| crystal | symmetry | case | theory | remark | result | experimental value |
|---|---|---|---|---|---|---|
| TiTa | Cmmm | (010) surface, 4.6 Å film | PBE | - | average nearest-neighbor distance 2.645 Å; vertical distance between the film's topmost and bottommost nuclei 2.089 Å; shortest interatomic distance 2.635 Å | - |
| MnS | R-3m | Cl substituting for S, 1 in 14 | MACE-MPA-0 (machine-learned potential) | - | substitution energy 0.26 eV | - |
| Al₂InO₆Sc | Cm, no. 8 | - | PBEsol | - | cell volume per atom 11.4 Å3/atom | - |
| GaAlN2 | P3m1 | (11-20) surface, 4.8 Å film | PBEsol+D3(BJ) | - | VBM depth below vacuum 5.52 eV | - |
| Cl₄PbSn | Pmn2₁, no. 31 | - | PBE | - | average high-frequency dielectric constant 4.518; long-wavelength index of refraction (isotropic average) 2.126 | - |
| ordered Mo₀.₂₅W₀.₇₅S₂ | R3m, no. 160 | nanosheet, 1-layer | PBEsol | - | VBM depth below vacuum 5.79 eV | - |
| OS₂W | P4/mmm, no. 123 | - | HSE06 | - | calculated electronic band gap 0.00 eV | - |
| ordered ZnS₀.₈Se₀.₂(100) surface | Imm2, no. 44 | 5.7 Å thick film | r2SCAN | - | electron affinity 3.41 eV | - |
| O₅TiW(100) surface | Pmn2₁, no. 31 | 5.7 Å thick film | r2SCAN | - | VBM depth below vacuum 7.25 eV | - |
| TlSe-type thallium indium ditelluride(101) surface | I4/mcm, no. 140 | 8.1 Å thick film | PBE | - | VBM depth below vacuum 4.63 eV | - |
| MoSSe | - | nanosheet, at an in-plane biaxial strain of +1% | PBEsol | - | lattice constant a 3.232 Å; vertical distance between the top and bottom atoms 3.202 Å | - |
| Pd3Ag | I4/mmm | (100) surface, 3.9 Å film | PBE | - | calculated electronic band gap 0.00 eV | - |
| CdZn2Se3 | P3m1 | - | PBE | - | lattice constant a 4.150 Å; unit-cell parameter c 10.24 Å | - |
| NTiW | P3m1, no. 156 | substitutional Ta on the W site (Ta_W), 1/9 substitution | vdW-DF-cx | - | near-Fermi-level density of states (DOS, window half-width ≈ 0.4 eV) 0.425 states/eV per atom | - |
| ZrTiO4 | I-4m2 | neutral Ti vacancy, 30-atom cell, from the pure elements | LAK | doubtful: it includes the strain energy of another functional's geometry | E_form 16.61 eV | - |
| CdGeSn4S3Se3 | P2/m | - | PBE | doubtful: it includes the strain energy of another functional's geometry | ΔH_f -0.35 eV/atom | - |
| wurtzite zinc(II) selenide(101̄0) surface | P6₃mc, no. 186 | 10.5 Å thick film | HSE06@PBE | - | VBM depth below vacuum 6.37 eV | ZnSe (F-43m): ionisation energy 6.7 eV (sum of band gap and electron affinity) |
| Ag₂CuSn(100) surface | Pmn2₁, no. 31 | 4.6 Å thick film | PBEsol | - | near-Fermi-level density of states (DOS, window half-width ≈ 0.2 eV) 0.501 states/eV per atom | - |
| Li4TaBiNbVO12 | R3 | - | PW91 | - | hole effective mass m_h* harmonically averaged over directions 1.946 m₀ | - |
| Ga₃In₃S₂Se₄ | Cm, no. 8 | - | r2SCAN+D3(BJ) | - | ΔH_f -0.68 eV/atom | - |
| Al₂CuNi(110) surface | P4/mmm, no. 123 | 4.1 Å thick film | r2SCAN | - | workfunction 4.74 eV | - |
| C₃NbTa₂(010) surface | Immm, no. 71 | 6.7 Å thick film | PET-OMat-S (machine-learned potential) | - | specific surface energy 1.21 J/m^2 | - |
| 24H-cadmium(II) iodide | - | nanosheet, 2 monolayers | PBE+D3(BJ) | - | calculated electronic band gap 2.31 eV | CdI2 (P63mc): band gap 3.2 eV (an indirect gap, at an unstated temperature, by optical absorption, on a single crystal) |
| PbSnTe₂ | P1̄, no. 2 | neutral antisite Sn on the Pb sublattice (Sn_Pb), 32-atom host supercell | PBE | - | average outward breathing displacement of the defect's nearest neighbours -0.049 Å; max. displacement of host atoms 0.070 Å | - |